DFT results

AlSb
functional: LDA
ν (Hill average): 0.272
Vickers hardness HV from an empirical formula: 4.588 GPa
vL (polycrystal): 4.726 km s⁻¹
transverse wave speed cT in a polycrystalline solid: 2.646 km s⁻¹
elastic Debye temperature θD: 287.2 K
lab value: Poisson's ratio = 0.26 (polycrystal, 298 K), Vickers hardness = 3.4 GPa, longitudinal speed of sound = 4.85 km/s (298 K), transverse speed of sound = 2.84 km/s, Debye temperature = 294 K

cubic CdSe (F-43m), at 1 gigapascals
functional: LDA+SOC
cell volume per atom: 27 Å^3/atom
lab value: CdSe (P63mc) at ambient pressure: volume = 28.05 Å³/atom (diffraction)

InAlPAs (P3m1)
functional: GLLB-SC
theoretical smallest valence-to-conduction band gap at the same k-point: 2.244 eV

cubic ZrN
functional: GGA-PBEsol
a-axis lattice constant: 4.554 Å
ρ: 7.399 g/cc
average nearest-neighbour interatomic distance: 2.277 Å
average bond length from Zr to its 6 closest atoms: 2.277 Å
lab value: a = 4.56 Å (NaCl type), density = 7.09 g/cm³ (cubic, 298 K)